{"compound": "hexagonal HfN", "space_group": "P63/mmc, No. 194", "measured": "HfN (Fm-3m): volume 11.53 Å³/atom (diffraction)", "method": "r²SCAN", "volume [Å^3/atom]": 11.5}
{"compound": "tetragonal Cu2SrO2", "space_group": "I41/amd, No. 141", "system": "-0.8% biaxial strain in the (001) plane", "method": "MACE-MPA-0 (machine-learned potential)", "volume [Å^3/atom]": 14.9}
{"compound": "LiMn2F6", "space_group": "P321", "method": "PBE+U", "ΔE_f [eV atom⁻¹]": -2.95}
{"compound": "tetragonal NiPdFe2", "space_group": "P4/mmm, No. 123", "system": "+3% biaxial strain in the (001) plane", "method": "revTPSS", "total magnetic moment per atom [μB per atom]": 1.68}
{"compound": "GeBiSbS4", "system": "sheet", "method": "vdW-DF", "calculated band gap E_g [eV]": 0.00}
{"compound": "InSc3O6", "space_group": "Pm", "system": "at 4 GPa", "method": "r²SCAN", "a-axis length [Å]": 5.928, "unit-cell edge length b [Å]": 3.428, "unit cell dimension c [Å]": 6.384, "crystal density [g/cc]": 4.654, "avg. NN distance r_NN [Å]": 2.048, "shortest O–X distance (X in the first shell) [Å]": 1.967}
{"compound": "hexagonal BN", "system": "started as P63/mmc", "measured": "bulk modulus 36.7 GPa (h-BN)", "method": "LDA", "bulk elastic modulus [GPa]": 143}
{"compound": "Al2PAs", "space_group": "P3m1", "system": "+3% uniaxial strain along [0001], other dimensions held", "method": "r2SCAN+D3(BJ)", "calculated band gap E_g [eV]": 1.51}
{"compound": "GeSi3O8", "space_group": "C2/m", "system": "+2% biaxial strain in the (100) plane", "method": "WC", "harmonic average of the effective mass of holes over crystal directions [m₀]": 1.299}
{"compound": "cubic Co", "space_group": "Fm-3m, No. 225", "measured": "Young's modulus 199.7 GPa (β (fcc), 298 K), C11 225 GPa (298 K); Co (P63/mmc): shear modulus 77 GPa (polycrystal, 298 K)", "method": "PBEsol", "near-Fermi-level density of states (DOS, window half-width ≈ 0.2 eV) [states/eV per atom]": 1.116, "mean Fermi speed [10⁵ m/s]": 3.885, "spin polarization near E_F [%]": -73.31, "Hill-averaged shear modulus G_H [GPa]": 120.0, "E_Hill [GPa]": 309.2, "stiffness matrix element C11 [GPa]": 339.8}
{"compound": "trigonal GaCaGeH", "space_group": "P3m1, No. 156", "system": "+2% biaxial strain in the (0001) plane", "method": "LDA", "remark": "without LO-TO splitting", "maximum zone-center phonon frequency (no LO-TO splitting) [cm⁻¹]": 1232}
{"compound": "rhombohedral BiLa2FeO6", "space_group": "R-3, No. 148", "system": "+1.6% uniaxial strain along [1-100]", "method": "r²SCAN", "volume [Å^3/atom]": 14.5}
{"compound": "rhombohedral Al2YLuO6", "space_group": "R32, No. 155", "method": "PBEsol", "ΔE_f [eV atom⁻¹]": -3.41}
{"compound": "rhombohedral In3ScB3", "space_group": "R3m, No. 160", "system": "+1.5% biaxial strain in the (0001) plane", "method": "PBEsol", "near-Fermi-level density of states (DOS, window half-width ≈ 0.2 eV) [states/eV per atom]": 0.393, "strain energy per atom [meV per atom]": 2.946, "average in-plane stress (tensile positive) [GPa]": 1.640}
{"compound": "BaCo2Si2O8", "space_group": "P1", "method": "PBE+U", "total magnetic moment per atom [μB per atom]": 0.61}
{"compound": "GeS", "system": "freestanding sheet, +1.5% biaxial strain in its plane", "method": "PBE", "remark": "doubtful: it relaxed to a cell whose proportions differ from the given one's by over 8%; without LO-TO splitting", "maximum zone-center phonon frequency (no LO-TO splitting) [cm⁻¹]": 340}
{"compound": "trigonal PbAg2GeO4", "space_group": "P-3m1, No. 164", "method": "LDA", "stiffness matrix element C33 [GPa]": 321.4, "stiffness matrix element C44 [GPa]": 11.13}
{"compound": "tetragonal ordered Zr0.5Ti0.5N", "space_group": "P4/mmm, No. 123", "system": "-1.6% biaxial strain in the (001) plane", "method": "PET-OMAD-S (machine-learned potential)", "volume [Å^3/atom]": 10.4}
{"compound": "SrScIr4", "space_group": "F-43m", "system": "+1.5% biaxial strain in the (001) plane", "method": "SevenNet-l3i5 (machine-learned potential)", "strain energy per atom [meV per atom]": 3.241, "average in-plane stress (tensile positive) [GPa]": 1.846}
{"compound": "trigonal HfSSe", "space_group": "P3m1, No. 156", "system": "+1% biaxial strain in the (0001) plane, other dimensions held", "method": "B3PW91", "calculated E_g (direct) [eV]": 2.843}
{"compound": "La3Cr2Ga7", "space_group": "Cmmm", "method": "PBE", "highest spin magnetic moment among all atomic sites [μ_B]": 3.040}
{"compound": "LuOBr", "space_group": "P4/nmm", "measured": "volume 19.73 Å³/atom (293 K, diffraction)", "method": "PBEsol", "volume [Å^3/atom]": 19.4}
{"compound": "α-TeO2", "system": "-1.2% uniaxial strain along [110]", "method": "r²SCAN", "harmonic average of the effective mass of holes over crystal directions [m₀]": 2.099, "strain energy per atom [meV per atom]": 0.914, "uniaxial stress σ (positive in tension) [GPa]": -1.328}
{"compound": "rhombohedral ordered In0.5Al0.5Sb", "space_group": "R3m, No. 160", "system": "at 1.5 GPa", "method": "MACE-MPA-0 (machine-learned potential)", "remark": "without LO-TO splitting", "maximum zone-center phonon frequency (no LO-TO splitting) [cm⁻¹]": 302}
{"compound": "orthorhombic CuCaOS", "space_group": "Pmmm, No. 47", "system": "at 20 GPa", "method": "SCAN", "near-Fermi-level density of states (DOS, window half-width ≈ 0.2 eV) [states/eV per atom]": 0.227, "mean Fermi speed [10⁵ m/s]": 6.508}
{"compound": "AsSbSeTe2", "system": "freestanding sheet", "method": "PBEsol", "EA [eV]": 4.23}
{"compound": "monoclinic ordered Ge0.5Si0.5O2", "space_group": "C2, No. 5", "system": "-1% uniaxial strain along [001]", "method": "LDA", "remark": "doubtful", "harmonic average of the effective mass of holes over crystal directions [m₀]": 4.237}
{"compound": "CsCl-type RuV", "method": "r²SCAN", "bulk elastic modulus [GPa]": 274}
{"compound": "Pt", "space_group": "Fm-3m", "measured": "shear modulus 61 GPa (fcc, commercial purity), Young's modulus 168 GPa (isotropic), C11 346.7 GPa (single crystal, 300 K), C12 250.7 GPa (single crystal, 300 K)", "method": "LAK", "near-Fermi-level density of states (DOS, window half-width ≈ 0.2 eV) [states/eV per atom]": 1.853, "mean Fermi speed [10⁵ m/s]": 3.994, "Hill-averaged shear modulus G_H [GPa]": 33.21, "E_Hill [GPa]": 94.61, "stiffness matrix element C11 [GPa]": 249.1, "stiffness matrix element C12 [GPa]": 187.9}
{"compound": "hexagonal Sc3Hf", "space_group": "P-6m2, No. 187", "method": "PET-OMAD-S (machine-learned potential)", "stiffness matrix element C44 [GPa]": 28.75, "polycrystalline Poisson's ratio ν (Hill average)": 0.278, "longitudinal sound velocity v_l (polycrystalline) [km/s]": 4.127, "transverse acoustic velocity v_T in polycrystalline form [km/s]": 2.287, "Θ_D (elastic) [K]": 267.0}
{"compound": "trigonal Se", "space_group": "P3221", "measured": "smallest direct gap 1.95 eV (at an unstated temperature)", "method": "PBE", "calculated E_g (direct) [eV]": 1.168}
{"compound": "trigonal AsCuS2", "space_group": "P3m1, No. 156", "method": "GW (G0W0@PBE)", "calculated band gap E_g [eV]": 0.65}